Calculated properties

CdPI (space group No. 63) by rVV10 -> crystallographic density D_x 4.714 g/cc, avg. NN distance r_NN 2.592 angstrom, lattice constant a 4.306 angstrom, lattice constant b 22.27 angstrom, c 3.970 angstrom, average distance from the P site to its 4 nearest neighbors 2.472 angstrom
C6H4BrNO (space group P21/c), at 6 GPa by DFT-LDA (remark: doubtful) -> directionally averaged hole effective mass (harmonic mean) 8.986 mₑ
InGaS3 (space group P61) by HSE06 hybrid DFT -> theoretical energy gap 3.2 eV [measured: band gap 2.73 eV (imaging spectroscopic ellipsometry)]
MgBeZn2Se4 (space group No. 5) by HSE06 hybrid DFT -> volume per atom 22 Å3/atom
Mg6Pd2AlGa (space group No. 25), uniaxial [010] strain of -1% by r2SCAN meta-GGA -> volume per atom 19 Å3/atom
Hg2Mg2STe3 (space group Pmmm) by MACE-MPA-0 (machine-learned potential) -> wavenumber of the lowest-lying optical phonon at the Brillouin zone centre (negative if imaginary) -56.23 cm^-1
FeCoNi3 (space group No. 160) by r2SCAN meta-GGA -> total magnetic moment per atom 1.4 μB/atom
Ba2SeTe (space group P4/nmm) by HSE06 hybrid DFT -> theoretical energy gap 2.4 eV
AgCdInSe3 (space group No. 1), Cm-type order, 71% pairs of dissimilar atoms by HSE06 hybrid DFT -> theoretical energy gap 0.8 eV
YPd2Zn (space group No. 51) by LAK (remark: doubtful: it includes the strain energy of another functional's geometry) -> formation energy per atom -0.6 eV atom⁻¹
Ta5VCr2 (space group No. 139), +4.5% biaxial strain in (110), no Poisson relaxation by DFT (PBEsol) -> theoretical energy gap 0.0 eV
Co4PtAl5 (space group P4/mmm), +1.6% biaxial strain in the (001) plane by r2SCAN meta-GGA -> lattice constant a 2.849 angstrom, c 14.85 angstrom, crystallographic density D_x 7.795 g/cc, avg. NN distance r_NN 2.483 angstrom, shortest bond length from Pt to its first coordination sphere 2.672 angstrom, maximum first-shell Pt–neighbour separation r_max 2.849 angstrom
ordered Hf0.75Ti0.25S2, 2D sheet, -3% equibiaxial in-plane strain by HSE06 hybrid DFT -> avg. NN distance r_NN 2.470 angstrom, vertical distance between the top and bottom atoms 3.034 angstrom, shortest bond length from S to its first coordination sphere 2.404 angstrom, maximum first-shell S–neighbour separation r_max 2.533 angstrom
CuAgSiSSe2 (space group P21) by HSE06 hybrid DFT -> volume per atom 22 Å3/atom
Ti2MoRuN4 (space group P-6m2) by DFT (PBEsol) -> density of states within about 0.2 eV of the Fermi energy 0.508 states/eV per atom
Ba2NiP2 (space group No. 139), under 3 GPa by SCAN+rVV10 (remark: doubtful: the average over energy may be far from the value at the Fermi level itself, and can even change the other way) -> density of states within about 0.2 eV of the Fermi energy 0.328 states/eV per atom
V2WO8 (space group No. 1), P1-type order, 75% pairs of dissimilar atoms by HSE06 hybrid DFT -> theoretical energy gap 2.5 eV
MoPtCo (space group No. 65) by HSE06 hybrid DFT -> volume per atom 13 Å3/atom
Au2ZnSiS3Te (space group No. 8), lattice fixed to that of Au2CdSiS3Te by HSE06 hybrid DFT -> theoretical lowest direct band-gap energy E_dir 1.274 eV
NpCl3 (space group No. 176), uniaxial [0001] strain of +0.5% by MS0 -> volume per atom 25 Å3/atom [measured: unstrained NpCl3 (P63/m): volume 25.36 Å³/atom (diffraction)]
CsLi2Br3 (space group No. 115) by r2SCAN+SOC -> volume per atom 30 Å3/atom
Zn3Al4Ga (space group No. 166) by optB88-vdW (remark: doubtful: it relaxed to a cell whose proportions differ from the given one's by over 8%) -> density of states within about 0.2 eV of the Fermi energy 0.343 states/eV per atom
W3ReMn8 (space group P3m1) by MACE-MPA-0 (machine-learned potential) -> wavenumber of the lowest-lying optical phonon at the Brillouin zone centre (negative if imaginary) 61.48 cm^-1
VO2 (space group No. 205) by DFT (PBEsol) -> formation energy per atom -2.2 eV atom⁻¹ [measured: V2O4 (α, P21/c): formation enthalpy -341.1 kcal/mol, or -2.465 eV/atom (298 K)]